DFT results

With PET-OMat-S (machine-learned potential), we obtain for MnIrB4 (space group Pmm2) a volume of 8.6 Å³ per atom. Calculations on HfTaNbTiO8 (space group Cmm2) with PBE yield a volume of 12.0 Å³ per atom. With PBEsol, we obtain for rhombohedral perovskite LaGaO3 a volume of 11.7 Å³ per atom. Experimentally, LaGaO3 (R-3c) has a volume of 11.91 Å³/atom (diffraction). With PBEsol, we obtain for Ti2NbN3 (space group Immm) a volume of 9.7 Å³ per atom.